1. Fe$_{3}$Se$_{4}$ (Pmm2): HSE calculated bandgap energy 1.23 eV [experiment: Fe3Se4 (C2/m): band gap 0 eV (metallic, no gap)]
2. KAcF$_{4}$ (I4$_{1}$/amd): GW (G₀W₀@r2SCAN) calculated bandgap energy 10.44 eV
3. LiGaCrVO$_{7}$ (P1): r2SCAN+U calculated bandgap energy 0.88 eV
4. wurtzite MgTe: HSE calculated bandgap energy 3.37 eV [experiment: band gap 3.49 eV (β, wurtzite, direct)]
5. rock-salt RbBr (Fm-3m): HSE calculated bandgap energy 5.44 eV [experiment: band gap 7.4 eV (rocksalt)]
6. Mg$_{2}$TiO$_{4}$ (Pnma): DD-r2SCANH calculated bandgap energy 7.70 eV
7. Ba$_{2}$AuCl$_{2}$F$_{3}$ (Cmme): HSE calculated bandgap energy 3.50 eV
8. TiFeH4 (P4/mmm): GGA-PBEsol calculated bandgap energy 0.00 eV
9. RbVN2 (Cmce): r²SCAN calculated bandgap energy 1.31 eV
10. K$_{2}$NaAlP$_{2}$ (Ibam): HSEsol calculated bandgap energy 2.39 eV
11. monoclinic Cu$_{2}$SiS$_{3}$: HSE calculated bandgap energy 2.46 eV [experiment: band gap 2.56 eV (powder)]
12. Li3NbS4 (I-43m): GGA-PBE calculated bandgap energy 1.61 eV
13. Tl$_{3}$O$_{3}$F (Pm): HSE calculated bandgap energy 1.05 eV
14. Pd$_{2}$GaSn (P2$_{1}$/m): r²SCAN calculated bandgap energy 0.00 eV
15. KBaPt$_{2}$As$_{2}$ (P$\bar{6}$m2): r²SCAN calculated bandgap energy 0.00 eV
16. Ca$_{4}$InBr$_{2}$Cl (Cmmm): r2SCAN+rVV10 calculated bandgap energy 0.00 eV